Computed values

Al4RuCr3 (space group P4/mmm) by r2SCAN+rVV10 -> magnetization M 1.2 μ_B/atom
Nb2MnS4Se2 (space group P3m1), ferromagnetic by HSE06 -> magnetization M 0.5 μ_B/atom
CrTi3CN (space group Amm2), uud spin arrangement by HSE06 -> magnetization M 0.0 μ_B/atom
PdIr3Ce2Si4 (space group P-4m2), P = 5 GPa by HSE06 -> magnetization M 0.2 μ_B/atom
Mn6HgSe7 (space group I-4m2) by LAK -> magnetization M 2.1 μ_B/atom
GaCrB2O6 (space group R-3) by AK13 -> magnetization M 0.3 μ_B/atom
cobalt niobate (space group C2/m) by PBEsol -> magnetization M 0.3 μ_B/atom
CuAgCo2 (space group R-3m), magnetic ordering: 90° spiral by PBEsol -> magnetization M 0.0 μ_B/atom
Zn5CoFe4 (space group P4/mmm) by PBEsol+SOC -> magnetization M 1.0 μ_B/atom
CmPt2 (space group Fd-3m) by N12 -> magnetization M 2.3 μ_B/atom
delafossite MnCuO2 (space group R-3m) by SCAN -> magnetization M 1.0 μ_B/atom
Zn2Sn3CuO6 (space group Cmm2) by r2SCAN+D3(BJ) (remark: doubtful) -> magnetization M 0.1 μ_B/atom
Pb2Cu2Ce (space group I4/mmm) by MS1 -> magnetization M 0.2 μ_B/atom
Ga4Ti2Er (space group I4/mmm) by r2SCAN -> magnetization M 0.4 μ_B/atom; vs measured: saturation moment per atom 1.286 μB (magnetisation)
Co2CrGe (space group P4/mmm), under biaxial strain of +1.6% in the (110) plane by WC -> magnetization M 1.0 μ_B/atom
Ga4Mn (space group Im-3m), sheared by +1.5% between the [110] and [001] axes by PBEsol (remark: not the ground state) -> magnetization M 0.1 μ_B/atom
Fe2As2O7 (space group P21/c) by HSE06 -> magnetization M 0.7 μ_B/atom
PdPt2Fe8Mn (space group Amm2), sheared by +4.5% between the [001] and [010] axes by PBEsol (remark: not the ground state) -> magnetization M 2.1 μ_B/atom
MoMnPb2O6 (space group I4/m) by PBEsol (remark: doubtful) -> magnetization M 0.3 μ_B/atom
RbPrSe2 (space group R-3m), at 1 GPa by r2SCAN -> magnetization M 0.5 μ_B/atom
AlCuTi (space group Imma) by r2SCAN -> magnetization M 0.4 μ_B/atom
ScTiMn4 (space group F-43m), spins up-up-down-down by MS-PBEl -> magnetization M 0.0 μ_B/atom
B2 CoFe (space group Pm-3m) by mBEEF -> magnetization M 2.4 μ_B/atom; vs measured: saturation moment per atom 2.5 μB (0 K)
AuNiCo6In4 (space group P3m1) by r2SCAN -> magnetization M 0.8 μ_B/atom
ZnCo2Lu3 (space group P4/mmm) by GAM -> magnetization M 0.1 μ_B/atom
Rh3Co8 (space group C2/m) by r2SCAN -> magnetization M 1.6 μ_B/atom
MnHg2PN4 (space group Fmm2) by WC -> magnetization M 0.0 μ_B/atom
Ba2VInAl2S8 (space group P-42m) by MS0 -> magnetization M 0.1 μ_B/atom
β2-UNa2F6 by PBEsol+U -> magnetization M 0.2 μ_B/atom
lanthanum titanium trioxide (space group P3m1), at the lattice parameters of LaScO3 by PBEsol -> magnetization M 0.2 μ_B/atom; vs measured: unstrained LaTiO3 (phase not stated): saturation moment per atom 0.0014 μB (4.2 K, weak ferromagnet)
Pt5Cu2Ni (space group R-3m) by r2SCAN -> magnetization M 0.2 μ_B/atom
γ′-Ni3Al (space group Pm-3m), +2% biaxial strain in the (001) plane by AM05 -> magnetization M 0.2 μ_B/atom; vs measured: unstrained Ni3Al (Pm-3m): saturation moment per atom 0.0563 μB (magnetization measurement)